Calculations on a sheet of orthorhombic SiP2 (Pnma) (3 layers) with HISS yield a calculated band gap of 2.34 eV. In the lab, bulk SiP2 (Pnma) shows an optical gap of 2.06 eV (5.5 K, A-exciton photoluminescence).

Calculations on the (110) surface of Mn₂NbHf (Fm3̄m, No. 225) (4.3 Å film) with HISS yield a calculated band gap of 0.00 eV.